Simulation summary

According to r2SCAN, CrV₃ in R3̄m has a maximum sphere-projected spin moment of 1.71 μ_B. According to r2SCAN, Sc in P63/mmc has a maximum sphere-projected spin moment of 0.48 μ_B. According to r2SCAN, CoNb₂Zn₃ in P6₃/mmc has a maximum sphere-projected spin moment of 1.68 μ_B, an avg. spin splitting (VBM − 1 eV to VBM) of 0.040 eV, an avg. spin splitting (CBM to CBM + 1 eV) of 0.081 eV, a maximum current spin polarization of 0.0 % and a ΔE (lowest non-altermagnetic order minus lowest altermagnetic order) of 10 meV per magnetic atom. In experiments on MnTiO3 (R-3), the ordered moment is 4.55 μB (I, for Mn, neutron diffraction). According to r²SCAN+U, pyrophanite (MnTiO3) in R-3 has a maximum sphere-projected spin moment of 4.15 μ_B. According to r2SCAN, Ba3NpP2N6 in P-3m1 has a maximum sphere-projected spin moment of 1.47 μ_B. According to r²SCAN+U, Ba₂CoO₆Ru in I4/mmm has a maximum sphere-projected spin moment of 2.72 μ_B. Experiment gives GeMnSr (P4/nmm) an ordered moment of 3.29 μB (for Mn, at a low temperature, by neutron diffraction). According to r2SCAN, GeMnSr in P4/nmm has a maximum sphere-projected spin moment of 4.03 μ_B. According to r2SCAN, FeSe₅Th₂ in C2/c has a maximum sphere-projected spin moment of 3.40 μ_B, an avg. spin splitting (VBM − 1 eV to VBM) of 0.057 eV, an avg. spin splitting (CBM to CBM + 1 eV) of 0.040 eV and a ΔE (lowest non-altermagnetic order minus lowest altermagnetic order) of 5.2 meV per magnetic atom. According to r2SCAN, Mn₄NbW in F4̄3m has a maximum sphere-projected spin moment of 2.89 μ_B and a ΔE (lowest non-altermagnetic order minus lowest altermagnetic order) of -2.5 meV per magnetic atom. According to r2SCAN, Co₅P₃Sr in Cmcm has a maximum sphere-projected spin moment of 1.17 μ_B and a ΔE (lowest non-altermagnetic order minus lowest altermagnetic order) of -117 meV per magnetic atom. As measured, F3Mo (R-3c) has an ordered moment of 3 μB (distorted ReO3 type, for Mo). According to r²SCAN+U, F₃Mo in R3̄c has a maximum sphere-projected spin moment of 1.75 μ_B, an avg. spin splitting (VBM − 1 eV to VBM) of 0.008 eV, an avg. spin splitting (CBM to CBM + 1 eV) of 0.014 eV and a ΔE (lowest non-altermagnetic order minus lowest altermagnetic order) of 3.4 meV per magnetic atom. According to r²SCAN+U+rVV10, Cl₆MnTl₄ in P4/mnc has a maximum sphere-projected spin moment of 4.47 μ_B, an avg. spin splitting (VBM − 1 eV to VBM) of 0.014 eV, an avg. spin splitting (CBM to CBM + 1 eV) of 0.009 eV and a ΔE (lowest non-altermagnetic order minus lowest altermagnetic order) of 0.0 meV per magnetic atom. At the r2SCAN level, Ba₆Ca₂O₁₈Ru₃Ta in P3m1 shows a maximum sphere-projected spin moment of 1.45 μ_B. At the r2SCAN level, CrNiPt₂ in Pmmm shows a maximum sphere-projected spin moment of 2.92 μ_B. According to r2SCAN, La₃Mn₂N₆ in I4/mmm has a maximum sphere-projected spin moment of 2.20 μ_B. At the r2SCAN level, Cr2CAs in R-3m shows a maximum sphere-projected spin moment of 2.06 μ_B.